With HSE06 hybrid DFT, we obtain for NaSbTe2 (Fdd2) a theoretical least direct gap of 1.22 eV. Experiment gives NaSbTe2 (alloy, Fm-3m) a band gap of 0.47 eV.
Calculations on HfZr2I6 (P2_1/m) with r2SCAN+rVV10 yield a volume of 32.4 Å³/atom.
With r2SCAN+rVV10, we obtain for KVCl3 (P-1) a volume of 24.1 Å³/atom.
Calculations on BaZnGe2Se6 (P1) with HSEsol yield a volume of 26.1 Å³/atom.
Calculations on CsTi4Sb12 (Im-3) (double counting: fixed, kelvin: 600) with PBEsol+DMFT at 600 K with a fixed double counting yield a magnetic ions' share of the states at the poorer edge of the gap by DMFT, taken as 0 if there is no gap or a wide band sets it of 0.0 %.
Calculations on Mg3PoSe2 (Cc) with r2SCAN+rVV10 yield a formation energy of -1.19 eV/atom.
With r2SCAN meta-GGA, we obtain for BaHgO2 (P6_3/mmc) a formation energy of -1.76 eV/atom.
Calculations on Mn3SbO6 (P1) with r2SCAN+U yield a largest atomic moment of 4.15 μB, a magnetisation of 0.41 T and a lead of parallel spins over the best other order of -21.7 meV per magnetic atom.
Calculations on scheelite HfGeO4 with r2SCAN meta-GGA yield a density of 8.44 g/cm³, an energy above competing phases of -18 meV/atom and a cohesive energy of 6.43 eV/atom.
With GGA-PBE, we obtain for LiCu2PS4 (Pmn2_1) a formation energy of -0.51 eV/atom.
Calculations on BaCu2S4 (P4_2/mnm) with r2SCAN meta-GGA yield a density of 4.23 g/cm³, an energy above competing phases of 184 meV/atom and a cohesive energy of 3.79 eV/atom.
With HSE06+D3, we obtain for LiCuBr2 (R-3m) a magnetic moment of 0.00 μB/atom.
Calculations on Pt3Th2Cl14 (C2/m) with GGA-PBE yield a formation energy of -1.38 eV/atom.
Calculations on MnCl3 (C2/c) with r2SCAN+U+rVV10 yield a formation energy of -1.18 eV/atom.
With r2SCAN+U, we obtain for GdMnGe2O7 (Cmme) a volume of 11.5 Å³/atom.
Calculations on Ca2Sn (P-62m) with the RPA on formation and cohesion (on PBEsol's orbitals) (remark: from white Sn) yield a formation energy by the RPA of -0.67 eV per atom.